Calculated properties

CuRuYLa in F-43m, cubic, (110) slab, film 12.2 angstroms in thickness; HSEsol+SOC; calculated electronic band gap: 0.0 eV
ordered GaAs0.5Sb0.5 in P2_1, monoclinic; HISS+SOC; calculated electronic band gap: 0.0 eV [expt.: GaAs0.5Sb0.5 (alloy, F-43m): band gap = 0.81 eV]
MoRbTeO6 in P312, trigonal, (11-20) slab, film 5.3 angstroms in thickness; r2SCAN (remark: doubtful: the cell's symmetry or starting geometry may have kept it from a lower structure); calculated electronic band gap: 0.0 eV
La4PdPSeS in P2/m; HISS; calculated electronic band gap: 0.0 eV
Bi2Pb2S5 in P-3m1, trigonal, two-dimensional crystal, N = 2 layers; HSE12; calculated electronic band gap: 1.5 eV
gallium mononitride, (110)-oriented slab, thickness ≈ 8 Å, Sc substituted for the outermost Ga; LDA; calculated electronic band gap: 0.6 eV
Hf3ZrCN2 in R3m; HSE06; calculated electronic band gap: 0.0 eV
NiTaSi in P-62m, hexagonal, (10-10) slab, film 10.6 angstroms in thickness; HISS; calculated electronic band gap: 0.0 eV
AlSr in R-3m, rhombohedral, (11-20) slab, film 4.5 angstroms in thickness; HSE03; calculated electronic band gap: 0.0 eV
Co2SmGe2 in I4/mmm, tetragonal; HISS; calculated electronic band gap: 0.0 eV
Cs2Te3 in Immm, orthorhombic, (100) slab, film 4.4 angstroms in thickness; HSEsol; calculated electronic band gap: 1.7 eV
Cu2Ti3 in I4/mmm, tetragonal, (101) slab, film 12.0 angstroms in thickness; HSEsol; calculated electronic band gap: 0.0 eV
RhIr8, (100)-oriented slab, ≈8-Å-thick layer, film plane {110} in the underlying cubic frame, outermost Ir exchanged for Ni; MS1; calculated electronic band gap: 0.0 eV
Al2PdFe2B2 in Cmmm, orthorhombic, (100) slab, film 5.8 angstroms in thickness; PBEsol; calculated electronic band gap: 0.0 eV
PtGeS in Pca2_1, orthorhombic, (100) slab, film 5.9 angstroms in thickness; r2SCAN; calculated electronic band gap: 1.3 eV
Bi6SeS5Te3 in Cm, monoclinic; GAM; calculated electronic band gap: 1.4 eV
Ru2SrGeAs in I4mm, tetragonal, (100) slab, film 4.2 angstroms in thickness; r2SCAN; calculated electronic band gap: 0.0 eV
NiCo4RuFe4 in Pm, monoclinic; BLYP; calculated electronic band gap: 0.0 eV
InGa3AsBi3 in Amm2, orthorhombic; PBEsol; calculated electronic band gap: 0.0 eV
MgScIr2Ga2 in P-3m1; r2SCAN; calculated electronic band gap: 0.0 eV
TaSr2RbO5 in Immm, orthorhombic; optB86b-vdW; calculated electronic band gap: 3.5 eV
Ag2Zn3MgF10 in Cm, monoclinic; HSE06; calculated electronic band gap: 3.7 eV
In3Ga2AlP4Sb2 in Cm; r2SCAN; calculated electronic band gap: 0.0 eV
anatase hafnium(IV) oxide in I4_1/amd, tetragonal; HSE06@PBE; calculated electronic band gap: 6.3 eV [expt.: HfO2 (amorphous): band gap = 5.7 eV (electron energy loss spectroscopy)]
Rb2MgHF3 in Immm; PBEsol; calculated electronic band gap: 4.6 eV
Y4AlCl5 in C2/m; HSE06; calculated electronic band gap: 0.0 eV
hcp hafnium metal in P6_3/mmc, hexagonal, (0001) slab, film 12.5 angstroms in thickness; LDA; calculated electronic band gap: 0.0 eV [expt.: bulk Hf (P63/mmc): band gap = 0 eV (a metal, no gap)]
Sc2KCsTe4 in C2/m, monoclinic; HSE06; calculated electronic band gap: 1.6 eV
tristrontium diarsenide in Immm, orthorhombic, (100) slab, film 11.4 angstroms in thickness; HISS; calculated electronic band gap: 0.0 eV
In2CuLa in Cmcm, orthorhombic; r2SCAN+SOC; calculated electronic band gap: 0.0 eV
trirutile Bi2MgO6, (001) slab, film 19.6 angstroms in thickness; HISS+SOC; calculated electronic band gap: 2.4 eV [expt.: Bi2MgO6 (P42/mnm): optical gap = 1.8 eV (at an unstated temperature, on a degenerate n-type polycrystal)]
Mn4Rh4CoIr3Si4 in P-43m; HSE06; calculated electronic band gap: 0.0 eV